Calculated properties

Task: estimate the PET-MAD-S 1.6 (machine-learned potential) result for N7Nb2Ti3V2 (#160).
Answer: elastic stiffness constant C44 177.4 GPa, ν_VRH 0.296, longitudinal wave velocity of the polycrystalline aggregate 8.229 km/s, transverse elastic wave velocity in the polycrystal 4.431 km/s and θD from elastic constants 692.5 K

Task: estimate the rVV10 result for CaO6RuSb2 (#146).
Answer: average DOS within approximately ±0.2 eV of the Fermi level 0.418 states/eV per atom, spin polarization near the Fermi level -97.95 % and maximum atom-resolved spin moment 1.328 Bohr magnetons

Task: estimate the DFT (LDA) result for F6HgMgRb2 (#225).
Answer: volume per atom 14.9 Å³ per atom

Q: What does MACE-MPA-0 (machine-learned potential) give for Hg2Mn2STe3 (#47)?
A: The B0 is 49 GPa.

Task: estimate the hybrid DFT (HSE06) result for As3Mo2 (#12) (+1.6% biaxial (001) strain at constant perpendicular cell length).
Answer: average DOS within approximately ±0.2 eV of the Fermi level 0.284 states/eV per atom

Task: estimate the DFT (r2SCAN) result for Ag2AuCu5 (#38) (at p = 15 GPa).
Answer: a 3.707 Å, b-axis length 7.258 Å, c 7.519 Å, ρ 11.99 g/cm^3, average nearest-neighbor distance ⟨dNN⟩ 2.569 Å and distance from copper to the closest atom in its first coordination shell 2.545 Å

Q: What does DFT (r2SCAN) give for MoNi9As2 (P4/mmm) (+3.6% biaxial strain in the (110) plane)?
A: The average DOS within approximately ±0.4 eV of the Fermi level is 1.007 states/eV per atom, the energy difference ΔE with respect to the unstrained lattice is 27.02 meV per atom and the average in-plane stress (tensile positive) is 10.54 GPa.

Task: estimate the DD-r2SCANH result for BiMg2O6Y (#146).
Answer: theoretical band gap 4.42 eV

Q: What does DFT (r2SCAN) give for TiW2Al2 (P4/mbm)?
A: The elastic stiffness constant C33 is 324.1 GPa, the elastic stiffness constant C44 is 144.3 GPa, the ν_VRH is 0.238, the longitudinal wave velocity of the polycrystalline aggregate is 5.931 km/s, the transverse elastic wave velocity in the polycrystal is 3.478 km/s and the θD from elastic constants is 461.6 K.

Task: estimate the DFT (LDA) result for Ge5Pb2Sn (#25).
Answer: average DOS within approximately ±0.2 eV of the Fermi level 0.145 states/eV per atom

Q: What does hybrid DFT (HSE06) give for CuLaLiPd (#160) (under +1.2% shear between [11-20] and [1-100])?
A: The theoretical band gap is 0.00 eV.

Experiment gives PbSiO3 (P2/c) a volume of 14.79 Å³/atom (diffraction).
Task: estimate the Hartree-Fock result for PbSiO3 (lead metasilicate) (#221).
Answer: volume per atom 10.2 Å³ per atom

Q: What does HSE06+D3(BJ) give for Pt2S2Se4Ti (#156)?
A: The volume per atom is 19.2 Å³ per atom.

Task: estimate the DFT (r2SCAN) result for BHfIr6Zr (#216) ((001)-plane biaxial strain: +1.5%).
Answer: ρ 17.82 g/cm^3, average nearest-neighbor distance ⟨dNN⟩ 2.259 Å, distance from hafnium to the closest atom in its first coordination shell 2.857 Å, first-shell Hf bond distance (max.) 2.896 Å and strain perpendicular to the (001) plane -1.209 %

Task: estimate the revTPSS result for Sb3Sn (#25) (remark: doubtful: it relaxed to a cell whose proportions differ from the given one's by over 8%).
Answer: volume per atom 28.6 Å³ per atom

Task: estimate the r2SCAN+SOC result for TaNi (Pm-3m) (on the lattice of TaCu).
Answer: average DOS within approximately ±0.2 eV of the Fermi level 0.959 states/eV per atom, maximum atom-resolved spin moment 0.406 Bohr magnetons and magnitude of the largest atomic orbital magnetic moment 0.063 Bohr magnetons

Task: estimate the DFT (PBEsol) result for CoFe3 (#71).
Answer: average DOS within approximately ±0.2 eV of the Fermi level 0.531 states/eV per atom, average Fermi velocity 4.334 10⁵ m/s, spin polarization near the Fermi level -10.94 % and maximum atom-resolved spin moment 2.620 Bohr magnetons

Q: What does DFT (r2SCAN) give for AgAu2Sn (#123)?
A: The B0 is 102 GPa.

Task: estimate the PBE0 result for Ca2Se2Te (#139) (lattice fixed to that of Ba2TeSe2).
Answer: absorption edge at α = 10 μm⁻¹ 3.413 eV, optical reflectivity at a wavelength of 589 nm 20.24 %, 589 nm refractive index 2.635, k (589 nm) 0.000, 193 nm refractive index 1.657 and k (193 nm) 1.507

Q: What does r2SCAN+D3(BJ) give for wurtzite indium antimonide (at p = 1 GPa) (remark: doubtful: it includes the strain energy of another functional's geometry)?
A: The ΔH relative to the NaCl-type structure is -113.0 meV per atom.

Q: What does DFT (r2SCAN) give for Fe3Ni2 (P4/mmm) (+1.6% uniaxial strain along [100])?
A: The volume per atom is 11.4 Å³ per atom.

Q: What does DFT (PBEsol) give for MgCd2ZnTe4 (R3m) (-1.5% biaxial strain in the (0001) plane)?
A: The hole effective mass (harmonic mean over directions) is 0.239 m_e, the energy difference ΔE with respect to the unstrained lattice is 3.642 meV per atom and the average in-plane stress (tensile positive) is -1.129 GPa.

Q: What does DFT (LDA) give for AuPd2AgSn2 (P3m1)?
A: The average DOS within approximately ±0.2 eV of the Fermi level is 0.372 states/eV per atom.

Task: estimate the PET-OMat-S (machine-learned potential) result for PdNiIn4 (P4/mmm).
Answer: formation enthalpy -0.26 eV atom⁻¹

Q: What does DFT (PBEsol) give for IrMnNiTi (#131) (lattice fixed to that of TiMnIrRu)?
A: The elastic stiffness constant C44 is 102.6 GPa and the maximum atom-resolved spin moment is 3.473 Bohr magnetons.

Task: estimate the PET-OMAD-S (machine-learned potential) result for GePb4Se4Te (#160).
Answer: volume per atom 27.9 Å³ per atom

Q: What does DFT (r2SCAN) give for AuAlTe2 (I-42d)?
A: The formation enthalpy is -0.36 eV atom⁻¹.

Q: What does DFT (PBEsol) give for Co3Ge2Te2 (#166)?
A: The ρ is 8.467 g/cm^3, the average nearest-neighbor distance ⟨dNN⟩ is 2.506 Å, the a is 5.202 Å, the c is 14.49 Å and the ⟨dNN⟩ (Te site, 3-fold coordination) is 2.419 Å.

Q: What does DFT (LDA) give for C14H12CoN2O10 (#2) (at p = 2 GPa)?
A: The maximum atom-resolved spin moment is 2.552 Bohr magnetons.

Task: estimate the HSE12s result for Cr2Pd3Pt5 (#6) (AFM, alternating (001) planes) (remark: doubtful).
Answer: volume per atom 15.1 Å³ per atom

Q: What does DD-PBE0 give for Rb3TaTe4 (#217) ((001)-plane biaxial strain: +1.2%)?
A: The theoretical direct gap Eg,dir is 2.561 eV.

As measured, unstrained AgGaS2 (chalcopyrite, I-42d) has a band gap of 2.75 eV.
Q: What does HSEsol give for chalcopyrite silver gallium sulfide (#122) (under uniaxial strain of +3% in the [100] direction)?
A: The theoretical direct gap Eg,dir is 2.128 eV.